First-principles data

Calculations on TiW (space group Cmm2) with r2SCAN meta-GGA yield a D_calc of 11.85 g/cm^3, an average nearest-neighbor distance ⟨dNN⟩ of 2.706 Å, a unit cell dimension a of 3.164 Å, a b of 4.554 Å, a unit-cell edge length c of 13.53 Å and an average Ti-site bond length (first coordination sphere) of 2.932 Å.

With r2SCAN meta-GGA, we obtain for ordered Mg0.8Cd0.2Te (space group I-4m2, No. 119) a D_calc of 4.138 g/cm^3, an average nearest-neighbor distance ⟨dNN⟩ of 2.801 Å, a unit cell dimension a of 4.590 Å, a unit-cell edge length c of 32.29 Å and a mean Mg-site bond distance (CN = 4) of 2.798 Å.

Calculations on YInCu (space group I4mm, No. 107) with r2SCAN meta-GGA yield a D_calc of 7.041 g/cm^3, an average nearest-neighbor distance ⟨dNN⟩ of 2.857 Å, a unit cell dimension a of 3.338 Å, a unit-cell edge length c of 11.32 Å and a mean In-site bond distance (CN = 14) of 3.235 Å.

With r2SCAN meta-GGA, we obtain for AgPt3 (space group Pmmm, No. 47) a D_calc of 18.30 g/cm^3, an average nearest-neighbor distance ⟨dNN⟩ of 2.743 Å, a unit cell dimension a of 2.776 Å, a b of 4.061 Å, a unit-cell edge length c of 5.577 Å and a mean Ag-site bond distance (CN = 12) of 2.826 Å.

Calculations on ordered Mg0.5Cd0.5PbP2 (space group I-4, No. 82) with r2SCAN meta-GGA yield a D_calc of 5.235 g/cm^3, an average nearest-neighbor distance ⟨dNN⟩ of 2.568 Å, a unit cell dimension a of 5.992 Å, a unit-cell edge length c of 11.93 Å and a mean Pb-site bond distance (CN = 4) of 2.619 Å.

With DFT (PBEsol), we obtain for Li3As (space group Fm-3m) a D_calc of 2.832 g/cm^3, an average nearest-neighbor distance ⟨dNN⟩ of 2.632 Å, a unit cell dimension a of 6.078 Å and an As–neighbour distance averaged over the 8 closest atoms of 2.632 Å. As measured, Li3As (Fm-3m) has a = 6.214 Å (powder X-ray diffraction). As measured, Li3As (hexagonal, P63/mmc) has a density of 2.42 g/cm³ (calculated from crystal structure).

Calculations on CoRh3S8 (space group R-3m, No. 166) with rVV10 yield a D_calc of 4.727 g/cm^3, an average nearest-neighbor distance ⟨dNN⟩ of 2.328 Å, a unit cell dimension a of 6.926 Å, a unit-cell edge length c of 15.83 Å and a mean S-site bond distance (CN = 3) of 2.365 Å.

Calculations on NaTlAg2Te2 (space group P-3m1, No. 164) with r2SCAN meta-GGA yield a D_calc of 6.816 g/cm^3, an average nearest-neighbor distance ⟨dNN⟩ of 3.002 Å, a unit cell dimension a of 4.772 Å, a unit-cell edge length c of 8.626 Å and a mean Ag-site bond distance (CN = 3) of 2.755 Å.

With r2SCAN meta-GGA, we obtain for Sc3SnTe2 (space group Immm, No. 71) a D_calc of 5.496 g/cm^3, an average nearest-neighbor distance ⟨dNN⟩ of 2.906 Å, a unit cell dimension a of 4.168 Å, a b of 5.877 Å, a unit-cell edge length c of 12.55 Å and a mean Sn-site bond distance (CN = 6) of 2.894 Å.

Calculations on ZrNi2As2 (space group I4/mmm, No. 139) with r2SCAN meta-GGA yield a D_calc of 7.944 g/cm^3, an average nearest-neighbor distance ⟨dNN⟩ of 2.443 Å, a unit cell dimension a of 3.695 Å, a unit-cell edge length c of 10.97 Å and a mean Ni-site bond distance (CN = 4) of 2.320 Å.

Calculations on BaGd2O3 (space group P-3m1, No. 164) with DFT (PBEsol) (remark: not the ground state) yield a D_calc of 8.716 g/cm^3, an average nearest-neighbor distance ⟨dNN⟩ of 2.434 Å, a unit cell dimension a of 3.509 Å, a unit-cell edge length c of 8.929 Å and a mean Gd-site bond distance (CN = 6) of 2.404 Å.

Calculations on B5PAs2Sb2 (space group Imm2, No. 44) with r2SCAN meta-GGA yield a D_calc of 5.342 g/cm^3, an average nearest-neighbor distance ⟨dNN⟩ of 2.069 Å, a unit cell dimension a of 3.472 Å, a b of 17.34 Å, a unit-cell edge length c of 4.941 Å and a mean B-site bond distance (CN = 4) of 2.134 Å.